{"compound": "CuMgTiZn", "space_group": "F-43m", "method": "GGA-PBEsol", "volume [Å³ per atom]": 14.8}
{"compound": "Al3As2In3Sb4", "space_group": "P3m1", "method": "optB88-vdW", "volume [Å³ per atom]": 30.8}
{"compound": "A15 elemental iron", "method": "r²SCAN", "volume [Å³ per atom]": 12.0, "observed": "Fe (Im-3m): volume 11.78 Å³/atom (298 K, diffraction)"}
{"compound": "GeSSeSn", "space_group": "Cm", "method": "PET-MAD-S 1.6 (machine-learned potential)", "volume [Å³ per atom]": 25.1}
{"compound": "Co3CuN", "space_group": "Pm-3m", "method": "optB86b-vdW", "volume [Å³ per atom]": 10.2}
{"compound": "HgSTe3Zn3", "space_group": "P3m1", "system": "+2.4% biaxial strain in the (10-10) plane", "method": "r²SCAN", "volume [Å³ per atom]": 28.6}
{"compound": "WPt2", "space_group": "I4/mmm", "method": "PET-MAD-S 1.6 (machine-learned potential)", "volume [Å³ per atom]": 15.5}
{"compound": "AsGa4PSb2", "space_group": "Pmm2", "method": "r2SCAN+D3(BJ)", "volume [Å³ per atom]": 24.7}
{"compound": "zincblende burnt lime", "method": "LDA", "volume [Å³ per atom]": 16.7, "observed": "CaO (Fm-3m): volume 13.92 Å³/atom (300 K, diffraction)"}
{"compound": "Ba2Cu3S5", "space_group": "Cmmm", "system": "+2% biaxial strain in the (001) plane", "method": "WC", "volume [Å³ per atom]": 24.1}
{"compound": "Pd2Zr", "space_group": "Fmmm", "method": "PET-MAD-S 1.6 (machine-learned potential)", "volume [Å³ per atom]": 17.1}
{"compound": "Zn5STe4", "space_group": "R3m", "method": "LDA", "volume [Å³ per atom]": 25.6}
{"compound": "As4MgNa2Rb2Zn3", "space_group": "Fmm2", "method": "BLYP", "volume [Å³ per atom]": 27.8}
{"compound": "SrThBr6", "space_group": "C2/m", "method": "r2SCAN+D3(BJ)", "volume [Å³ per atom]": 37.9}
{"compound": "Sr2HfO4", "space_group": "Pbam", "system": "+1.5% biaxial strain in the (001) plane", "method": "vdW-DF3-opt1", "volume [Å³ per atom]": 15.0}
{"compound": "LaCuO3", "space_group": "R-3c", "system": "-1.5% biaxial strain in the (10-10) plane", "method": "PET-OMAD-S (machine-learned potential)", "volume [Å³ per atom]": 11.5, "observed": "unstrained LaCuO3 (R-3c): volume 11.54 Å³/atom (diffraction)"}